Computed values

Al3GaO6 (Cm, #8), Zn substituting for Al (site 1 of 3), 1/9 substitution
functional: DFT-PBEsol
cell spin magnetic moment: 1 Bohr magnetons
largest local magnetic moment (spin contribution): 0.121 Bohr magnetons

orthorhombic NiSi (100) (Pnma, #62), thickness t = 10.3 Å
functional: DFT-PBEsol
E_vac − E_F: 4.90 eV
lab value: NiSi (Pnma): work function 4.7 eV

kieserite-type H2FeSO5, neutral O vacancy (next to 2 H), supercell size: 36 atoms
functional: DFT-r2SCAN
remark: not the ground state; doubtful: the cells may be in different spin or electronic states, so their differences needn't come from the stated change
calculated largest gap near E_F: 1.674 eV
calculated occupied-unoccupied gap: 0.000 eV

rutile NiF2 (P42/mnm), (001) surface, 7.7 Å film
functional: DFT-PBEsol
remark: doubtful
average distance from each atom to its closest neighbor: 1.874 Å
vertical distance between the film's topmost and bottommost nuclei: 5.936 Å
minimum nearest-neighbour distance: 1.836 Å

Bi4O4TeSe (Cmmm)
functional: DFT-PBEsol
atomic volume: 19.1 Å³/atom

Sn5S7Se3, two-dimensional crystal
functional: DFT-PBE
remark: doubtful
electron affinity: 5.33 eV

SbAs (11-20) (R3m, #160), thickness t = 10.1 Å
functional: DFT-r2SCAN
IP: 4.82 eV

CdSnP2 (R3m), Bi substituting for Sn, 1 in 7
functional: DFT (LDA)
remark: doubtful: it includes the strain energy of another functional's geometry
substitution energy: 0.98 eV

ZnGaAlO4 (Imma, #74), neutral Zn on the Al site, supercell size: 28 atoms
functional: DFT-r2SCAN
average outward relaxation of the first-neighbor shell around the defect: 0.111 Å
maximum change in position of a host atom: 0.128 Å

TaNbMo2As8 (Cm, #8)
functional: DFT (LDA)
density of electronic states g(E) within roughly 0.4 eV on either side of the Fermi level: 0.332 states/eV per atom

cassiterite (SnO2), (100) slab, thickness t = 11.9 Å
functional: DFT-PBEsol
IP: 8.07 eV
lab value: SnO2 (P42/mnm): ionisation energy 8.6 eV

NiO (R-3m), neutral O interstitial, 28-atom cell
functional: DFT-HSE06
calculated largest gap near E_F: 4.450 eV
calculated occupied-unoccupied gap: 4.450 eV
cell spin magnetic moment: 0.000 Bohr magnetons
largest local magnetic moment (spin contribution): 1.633 Bohr magnetons
lab value: undoped NiO (R-3m): band gap 4.0 eV (powder, O K-edge x-ray emission and absorption)